Calculated properties

1. Ti3Ta2VN6 (Amm2): DFT (LDA) (remark: doubtful: it includes the strain energy of another functional's geometry) E_f -1.78 eV per atom
2. CuBiPI (R3m): PET-OMat-S (machine-learned potential) E_f -0.06 eV per atom
3. Lu1 Mn4 O7 Sr1 (Cc): PBE+U E_f -2.52 eV per atom
4. In1 S1 (P-6m2): rev-vdW-DF2 (remark: doubtful: it includes the strain energy of another functional's geometry) E_f -0.60 eV per atom [experiment: In1 S1 (Pnnm): formation enthalpy = -138.1 kJ/mol, or -0.7157 eV/atom (298.15 K)]
5. ordered Cs0.5Rb0.5PbCl3 (P4/mmm): PET-OMat-S (machine-learned potential) E_f -1.67 eV per atom
6. Mn3 O6 Te1 (R3): LAK (remark: doubtful: it includes the strain energy of another functional's geometry) E_f -1.82 eV per atom
7. AuPdIn (F-43m): RPBE E_f -0.16 eV per atom
8. Al1 Bi1 O6 Sc2 (R3): DFT (r2SCAN) (remark: doubtful: it includes the strain energy of another functional's geometry) E_f -2.98 eV per atom
9. low-temperature monoclinic BaBiO3 (P21/c): DFT (PBEsol) E_f -1.94 eV per atom
10. ordered Mg0.25Cd0.75F2 (Immm): DFT (PBE) E_f -2.50 eV per atom
11. Cu3 Se2 (P-421m): AM05 (remark: doubtful: it includes the strain energy of another functional's geometry) E_f -0.01 eV per atom [experiment: formation enthalpy = -94.6 kJ/mol (powder, 298.15 K, EMF)]
12. LaLuSc2O6 (R3): DFT (PBE) (remark: doubtful: it includes the strain energy of another functional's geometry) E_f -3.40 eV per atom